Computed values

triclinic C14H14Cl2N2OCd (space group P-1, triclinic) by HSE06+D3 → volume 11.2 Å³ per atom [measured: volume 11.64 Å³/atom (293 K, diffraction)]
tetragonal Fe5Ga (space group P4/mmm, tetragonal) by r²SCAN+rVV10 → volume 11.9 Å³ per atom
monoclinic ScCr5 (space group C2/m, monoclinic) by hybrid DFT (HSE06) → volume 12.5 Å³ per atom
trigonal ordered In0.75Al0.25P0.5Sb0.5 (space group P3m1, trigonal), -0.5% (10-10) biaxial strain by DFT (PBEsol) → volume 28.2 Å³ per atom
monoclinic ScMnH5 (space group C2/c, monoclinic) by DFT (r2SCAN) (remark: doubtful) → volume 7.1 Å³ per atom
orthorhombic Al3BP3Sb (space group Amm2, orthorhombic) by LAK → volume 20.5 Å³ per atom
trigonal BaW2O6 (space group P-31m, trigonal) by DFT (r2SCAN) → volume 15.5 Å³ per atom
rhombohedral MgSnSi2O6 (space group R3, rhombohedral), R3 configuration, 100% heteroatomic pairs by r²SCAN+rVV10 → volume 12.8 Å³ per atom
trigonal Ge6SiC (space group P3m1, trigonal) by PET-MAD-S 1.6 (machine-learned potential) → volume 19.7 Å³ per atom
orthorhombic Ti3MoSi4 (space group Pmmm, orthorhombic), +1.5% (001) biaxial strain by PET-MAD-S 1.6 (machine-learned potential) → volume 14.7 Å³ per atom
tetragonal CaFeIrGe2 (space group I-4m2, tetragonal) by DFT-LDA → volume 16.4 Å³ per atom
YRu2Cd3 (space group P6/mmm) by DFT (r2SCAN) → volume 19.9 Å³ per atom
tetragonal ZnPd2In (space group P4/mmm, tetragonal) by PET-OMat-S (machine-learned potential) → volume 16.2 Å³ per atom
hexagonal CaHgGe (space group P6_3mc, hexagonal) by PET-MAD-S 1.6 (machine-learned potential) → volume 23.3 Å³ per atom
tetragonal RhNi3Cu4 (space group I4/mmm, tetragonal), at 20 GPa by MACE-MPA-0 (machine-learned potential) → volume 10.9 Å³ per atom
PtNi4 (space group I4/m), +0.8% biaxial strain in the (001) plane by MACE-MPA-0 (machine-learned potential) → volume 12.0 Å³ per atom
tetragonal La2InO2 (space group I4/mmm, tetragonal) by DFT (PBEsol) → volume 23.0 Å³ per atom
BaSr3Zr4O12 (space group P-42m), +1% biaxial strain in the (001) plane by PET-OMAD-S (machine-learned potential) → volume 14.1 Å³ per atom
tetragonal LiZnBN2 (space group I-4m2, tetragonal) by r²SCAN+rVV10 → volume 11.9 Å³ per atom
trigonal W3S2Se4 (space group P3m1, trigonal), ε_[11-20] = +1%, uniaxial by rev-vdW-DF2 → volume 20.4 Å³ per atom
trigonal Li2GeF6 (space group P321, trigonal) by DFT (PBEsol) → volume 10.5 Å³ per atom [measured: volume 10.48 Å³/atom (diffraction)]
trigonal ordered Ba0.5Sr0.5Fe2O4 (space group P-31m, trigonal) by DFT (PBEsol) (remark: not the ground state) → volume 14.9 Å³ per atom [measured: volume 14.62 Å³/atom (diffraction)]
orthorhombic Pt3Cu3Ga2 (space group Pmmm, orthorhombic) by DFT (PBEsol) → volume 13.4 Å³ per atom
tetragonal MgAg2TiSe4 (space group I-4, tetragonal) by hybrid DFT (HSE06) → volume 26.3 Å³ per atom
MnGeN2 (space group R-3m) by DFT (PBEsol) (remark: not the ground state) → volume 10.4 Å³ per atom
monoclinic NiAg2Cu2Al5 (space group Cm, monoclinic) by DFT (r2SCAN) → volume 14.9 Å³ per atom
Co5Pd4Ni (space group P3m1) by DFT (PBEsol) → volume 12.3 Å³ per atom
orthorhombic V3GaC (space group Cmcm, orthorhombic) by PET-MAD-S 1.6 (machine-learned potential) → volume 12.0 Å³ per atom
Sc3InN4 (space group Pm-3m), +2% biaxial strain in the (001) plane by LAK → volume 12.4 Å³ per atom
trigonal CsMnRuO6 (space group P-31m, trigonal) by DFT (PBEsol) → volume 15.9 Å³ per atom
trigonal W3TaS2Se4Te2 (space group P3m1, trigonal) by r²SCAN+D3(BJ) → volume 21.4 Å³ per atom
monoclinic ordered Y3Sc0.5Ga0.5N4 (space group P2/m, monoclinic), +1.5% (001) biaxial strain by DFT (PBEsol) → volume 13.6 Å³ per atom